{"compound": "Ti2MoNbRu4", "space_group": "P4/mmm", "method": "optPBE-vdW", "density of states within about 0.2 eV of the Fermi energy [states/eV per atom]": 1.140}
{"compound": "Ti4BO", "space_group": "P2/m", "method": "HSE", "theoretical bandgap energy [eV]": 0.00}
{"compound": "YRhSi", "space_group": "P4/nmm", "method": "HSE", "density of states within about 0.2 eV of the Fermi energy [states/eV per atom]": 0.408, "isotropic shear modulus μ (Hill approximation) [GPa]": 71.05, "aggregate Young's modulus Y (VRH) [GPa]": 174.2, "elastic stiffness coefficient c11 [GPa]": 227.0, "elastic stiffness coefficient c12 [GPa]": 87.41, "elastic stiffness coefficient c13 [GPa]": 68.85}
{"compound": "magnesium metasilicate ilmenite", "method": "GGA-PBEsol", "theoretical bandgap energy [eV]": 6.02, "observed": "MgSiO3 (enstatite, Pbca): band gap 8.8 eV (300 K, normal-incidence specular reflectance)"}
{"compound": "BeZn2Te3", "space_group": "P3m1", "method": "HSE", "formation energy per atom [eV atom⁻¹]": -0.54}
{"compound": "ScHf3Ti2", "space_group": "P-62m", "method": "MS2", "density of states within about 0.2 eV of the Fermi energy [states/eV per atom]": 0.785}
{"compound": "K2PbGeBr6", "space_group": "R3", "system": "under 3 GPa pressure", "method": "DD-RSH-CAM", "theoretical bandgap energy [eV]": 2.93}
{"compound": "Nb3SeS5", "space_group": "R3", "method": "rVV10", "density of states within about 0.2 eV of the Fermi energy [states/eV per atom]": 0.649}
{"compound": "CsZnSb", "space_group": "P-6m2", "method": "PET-MAD-S 1.6 (machine-learned potential)", "remark": "without LO-TO splitting", "highest phonon wavenumber at q = 0 (without LO–TO splitting) [cm^-1]": 197}
{"compound": "ordered GeS1.5Se0.5", "space_group": "Pm", "method": "r²SCAN", "remark": "doubtful: it includes the strain energy of another functional's geometry", "formation energy per atom [eV atom⁻¹]": -0.23}
{"compound": "Ag4BC", "space_group": "P4/mmm", "method": "OFR2", "formation energy per atom [eV atom⁻¹]": 1.04}
{"compound": "MoBr3", "space_group": "C2/m", "method": "r2SCAN+rVV10", "volume per atom [A^3/atom]": 27.9, "observed": "MoBr3 (Pmmn): volume 28.53 Å³/atom (diffraction)"}